Calculated properties

## Sr7Cu16ZnO24 (space group Cm)
r2SCAN+U results
mean atomic volume: 13.0 Å³ per atom

## Cu2ZnSiTe2Se2 (space group C2)
r2SCAN+rVV10 results
mean atomic volume: 23.4 Å³ per atom

## LiEr3In4 (space group P4/mmm)
r2SCAN+rVV10 results
mean atomic volume: 23.3 Å³ per atom

## HfTa5Mo6 (space group Immm)
PBEsol results
mean atomic volume: 16.5 Å³ per atom

## Ag32Zr8OSe31 (space group Cm)
HSEsol results
mean atomic volume: 25.1 Å³ per atom

## InTaS2 (space group P-6m2)
r2SCAN+rVV10 results
mean atomic volume: 20.5 Å³ per atom

## Ti2Se (space group P4/nmm), no spin
r2SCAN+rVV10 results
mean atomic volume: 18.1 Å³ per atom
observed: Ti2Se (Pnnm): volume = 16.46 Å³/atom (diffraction)

## Ti4MoC5 (space group P63/mmc)
r²SCAN results
mean atomic volume: 10.1 Å³ per atom

## MgCdSi2As4 (space group I-4)
r2SCAN+rVV10 results
mean atomic volume: 23.4 Å³ per atom

## Mg15SnB144N16 (space group R3m)
r²SCAN results
mean atomic volume: 7.9 Å³ per atom

## TiTa3Nb6 (space group P21/m)
r²SCAN results
mean atomic volume: 17.9 Å³ per atom

## Lu2Ni2Pb (space group Cmmm)
r²SCAN results
mean atomic volume: 19.6 Å³ per atom